Calculated properties

LaYSc<sub>2</sub>Au<sub>4</sub>Al<sub>4</sub> (C2/m) | r2SCAN | V/N: 21 Å^3/atom
SrAl (Cmcm) | AM05 | V/N: 33 Å^3/atom
CeCoGe<sub>3</sub> (Fmm2) | r2SCAN | V/N: 18 Å^3/atom [experimental value: CeCoGe3 (I4mm): volume 18.34 Å³/atom (diffraction)]
In<sub>2</sub>AlN<sub>3</sub> (P3m1) | B1WC | V/N: 14 Å^3/atom
HfNbC (Fmmm) | HSE06 | V/N: 14 Å^3/atom
YGa<sub>2</sub> (P6/mmm) | BEEF-vdW | V/N: 21 Å^3/atom [experimental value: volume 21.10 Å³/atom (diffraction)]
La2ZrScGe2 (Immm) | HSE06 | V/N: 26 Å^3/atom
Ta<sub>5</sub>NbC<sub>4</sub> (P4/m), P = 3 GPa | CHGNet 0.3.0 (machine-learned potential) | V/N: 12 Å^3/atom
Al<sub>2</sub>B<sub>3</sub>P<sub>4</sub>N (R3m) | r2SCAN | V/N: 14 Å^3/atom
MgYIr<sub>2</sub>Ga<sub>2</sub> (P-3m1), -1% biaxial strain parallel to (0001) | HSE06 | V/N: 17 Å^3/atom
BaMg<sub>2</sub>Zn<sub>2</sub> (Cmmm) | PBEsol | V/N: 25 Å^3/atom
Zr6C2B (P-31m) | r²SCAN+SOC | V/N: 18 Å^3/atom
LaMgPtGe<sub>2</sub> (I-4m2) | SOGGA11 | V/N: 20 Å^3/atom
VMnF<sub>6</sub> (R-3) | PBEsol (remark: not the ground state) | V/N: 14 Å^3/atom
Cd<sub>3</sub>Zn<sub>3</sub>Se<sub>2</sub>Te<sub>4</sub> (Cm) | r²SCAN+D3(BJ) | V/N: 29 Å^3/atom
GaAl3P3As (Pm) | GFN1-xTB (tight binding) | V/N: 22 Å^3/atom
Zr<sub>3</sub>InN (Pm-3m) | PBEsol | V/N: 18 Å^3/atom
NaLi3B2F10 (C2/m), +0.5% biaxial strain in the (001) plane | PET-OMat-S (machine-learned potential) | V/N: 11 Å^3/atom
Ni<sub>5</sub>Si (C2/m) | SevenNet-l3i5 (machine-learned potential) | V/N: 11 Å^3/atom
Cr3Si-type Nb<sub>3</sub>Sb, +1.2% biaxial strain parallel to (110) | PBEsol | V/N: 18 Å^3/atom [experimental value: unstrained Nb3Sb (Pm-3n): volume 18.24 Å³/atom (diffraction)]
HfTiN<sub>2</sub> (I4<sub>1</sub>/amd) | SevenNet-0 (machine-learned potential) | V/N: 11 Å^3/atom
Y<sub>4</sub>Zr<sub>4</sub>PbSb<sub>3</sub> (I4mm) | PBEsol | V/N: 25 Å^3/atom
RhPt<sub>2</sub>Al<sub>3</sub> (P4/mmm) | vdW-DF3-opt1 | V/N: 14 Å^3/atom
InGaSb<sub>2</sub> (P-4m2), periodic 4/4 multilayer | r2SCAN | V/N: 32 Å^3/atom